Si8C7Ge in Pm, No. 6 (+2.4% uniaxial strain along [001]) was studied in r2SCAN meta-GGA, where its d_max from Ge to its first coordination shell equals 2.259 Å and its mean lateral strain ε_lat equals -0.390 %.
Within GGA-PBEsol, WC-type MoP (+2.4% biaxial strain in the (0001) plane) is found to have a minimum optical phonon frequency ω_min at the Γ point (imaginary modes negative) of 384.8 cm-1.
Tl2ClI in Amm2 was studied in DFT-LDA, where its theoretical lowest direct band-gap energy E_dir equals 1.821 eV.
Al3B5N8 in P3m1 was studied in DFT-LDA, where its electronic DOS in a window of about ±0.4 eV centered on the Fermi energy equals 0.164 states/eV per atom.
2H-GaAs was studied in GFN1-xTB (tight binding), where its minimum optical phonon frequency ω_min at the Γ point (imaginary modes negative) equals 46.98 cm-1.
ferruccite (NaBF4) was studied in RPBE, where its theoretical band gap equals 8.1 eV.
Sc2Ge2Se5 in P-3m1, No. 164 was studied in rVV10, where its bulk elastic modulus equals 42 GPa.
Within PBEsol+D3(BJ), zincblende GaBi (+1.6% uniaxial strain along [001], other dimensions held) is found to have an E_strained − E_unstrained of 1.456 meV/atom and a uniaxial stress (tension positive) of 1.033 GPa.
Within GGA-PBEsol, marcasite-type OsAs2 is found to have a unit-cell edge length a of 5.428 Å, a unit cell dimension b of 6.194 Å, a unit-cell parameter c of 3.010 Å, a ρ_calc of 11.16 g/cc, an average nearest-neighbor distance ⟨d_NN⟩ of 2.442 Å and a minimum distance from Os to its nearest neighbors of 2.442 Å. Experimentally, it has a = 5.412, b = 6.19, c = 3.013 Å (diffraction, on the paper's own axes) and a density of 11.2 g/cm³ (omeiite, 298 K, calculated from cell of natural mineral, about 14% Ru on Os site, X-ray cell).
Within GGA-PBEsol, Na3VO4 in I-42m (+2.4% biaxial strain in the (001) plane) is found to have a static ε_r of 6.
Within r2SCAN meta-GGA, the rhenium titanium molybdenum telluride ReTiMo2Te8 in Pmm2, No. 25 (+2.25% shear strain between [100] and [010]) is found to have an electronic DOS in a window of about ±0.4 eV centered on the Fermi energy of 0.518 states/eV per atom.
TiMo intermetallic in Cmmm, No. 65 (+3.6% shear strain between [100] and [010]) was studied in EAM (force field) (remark: doubtful: it relaxed to a cell whose proportions differ from the given one's by over 8%), where its E_strained − E_unstrained equals 6.247 meV/atom and its tangential stress equals 3.374 GPa.
Within GGA-PBEsol, Co2Cu in P4/mmm is found to have an electronic DOS in a window of about ±0.2 eV centered on the Fermi energy of 1.368 states/eV per atom, an average Fermi velocity of 2.582 10⁵ m/s, a spin polarisation near the Fermi level of -80.90 % and a largest local magnetic moment (spin contribution) of 1.726 Bohr magnetons.
the tin silicide SnSi3 in Fmm2, No. 42 was studied in GGA-PBEsol, where its unit-cell edge length a equals 4.021 Å, its unit cell dimension b equals 9.614 Å, its unit-cell parameter c equals 10.16 Å, its ρ_calc equals 3.432 g/cc, its average nearest-neighbor distance ⟨d_NN⟩ equals 2.416 Å and its minimum distance from Sn to its nearest neighbors equals 2.548 Å.
Within DFT-LDA, rock-salt LaTe in Fm-3m is found to have an electronic DOS in a window of about ±0.2 eV centered on the Fermi energy of 0.564 states/eV per atom, an average Fermi velocity of 8.340 10⁵ m/s, a G_Hill of 23.69 GPa, a VRH Young's modulus of 63.62 GPa, a C11 of 174.2 GPa and a C12 of 13.89 GPa.
MnRhGe in P-62m (-1% uniaxial strain along [1-100]) was studied in GGA-PBEsol, where its theoretical band gap equals 0.0 eV.
Within PW91, InAlAsSb in Pmm2, No. 25 (+2.4% biaxial strain in the (001) plane) is found to have an E_strained − E_unstrained of 7.434 meV/atom and an average in-plane normal stress (+ tensile, − compressive) of 1.651 GPa.
Within MACE-MPA-0 (machine-learned potential), PtNi3Al4 in Pm (remark: without LO-TO splitting) is found to have an ω_max(Γ) of 363 cm-1.
Within GFN1-xTB (tight binding), a sheet of WSSe (+4% uniaxial strain along a shortest lattice vector) is found to have an electron band mass of 0.41 m₀.
Ga2AlSbAs2 in P3m1, No. 156 (-3% uniaxial strain along [11-20]) was studied in GGA-PBE, where its minimum optical phonon frequency ω_min at the Γ point (imaginary modes negative) equals 46.64 cm-1.
Within GFN1-xTB (tight binding), a nanosheet of Ti2Se3S (+4.5% biaxial strain in its plane) is found to have an E_strained − E_unstrained of 23.71 meV/atom and an average in-plane stress (tensile positive) of 2.354 N/m.
Within GGA-PBEsol, HfZr3O8 in P-4m2 is found to have a G_Hill of 75.00 GPa, a VRH Young's modulus of 199.4 GPa, a C11 of 379.8 GPa, a C12 of 229.1 GPa and a C13 of 66.94 GPa.
Within GGA-PBE, TaCo12Ga3 intermetallic in P4/mmm, No. 123 is found to have a net magnetization of 0.8 μ_B/atom.
Within GGA-PBE, Zn2SeTe in P3m1 is found to have a hole effective mass (harmonic mean over directions) of 0.198 m₀, a G_Hill of 19.11 GPa, a VRH Young's modulus of 50.29 GPa, a C11 of 74.00 GPa and a C12 of 36.67 GPa.
the cadmium indium aluminum oxide CdInAlO4 in R3m, No. 160 (-1% uniaxial strain along [11-20]) was studied in PBEsol+D3 (remark: doubtful: the differences between the cells may be largely numerical noise or rounding), where its electron band mass equals 0.21 m₀.
CoZnO2 in Cm was studied in rigid-ion Morse (force field), where its G_Hill equals 36.27 GPa, its VRH Young's modulus equals 99.75 GPa, its highest phonon frequency at q = 0 for the cell used in the calculation equals 636.4 cm-1, its VRH Poisson's ratio equals 0.375, its polycrystalline longitudinal elastic wave velocity v_l equals 5.743 km s⁻¹ and its polycrystalline shear wave velocity equals 2.567 km s⁻¹.
Al2SeS in R3m, No. 160 was studied in PBEsol+D3, where its ΔE_f equals -0.8 eV atom⁻¹.
Within Stillinger-Weber (force field), zinc-blende CdTe in F-43m (-1.5% uniaxial strain along [111]) is found to have an E_strained − E_unstrained of 1.067 meV/atom and a uniaxial stress (tension positive) of -0.657 GPa.
Within DFT-LDA, the scandium yttrium nitride ScYN2 in P4/mmm, No. 123 is found to have a G_Hill of 149.2 GPa, a VRH Young's modulus of 357.8 GPa, a C11 of 393.1 GPa, a C12 of 103.3 GPa, a C13 of 96.24 GPa and a C33 of 404.7 GPa.
Ge2SSe in P2_1/m, No. 11 (+1.2% biaxial strain in the (001) plane) was studied in rev-vdW-DF2, where its unit-cell edge length a equals 4.409 Å, its unit cell dimension b equals 3.838 Å, its unit-cell parameter c equals 10.74 Å, its ρ_calc equals 4.685 g/cc, its average nearest-neighbor distance ⟨d_NN⟩ equals 2.496 Å and its minimum distance from Ge to its nearest neighbors equals 2.444 Å.
Within HSE06@PBE, M'-type LuTaO4 (+2% uniaxial strain along [010]) is found to have a theoretical lowest direct band-gap energy E_dir of 6.404 eV.
the gadolinium nickel boride Gd2Ni5B4 in C2/m, No. 12 was studied in PBE+U, where its largest local magnetic moment (spin contribution) equals 6.910 Bohr magnetons.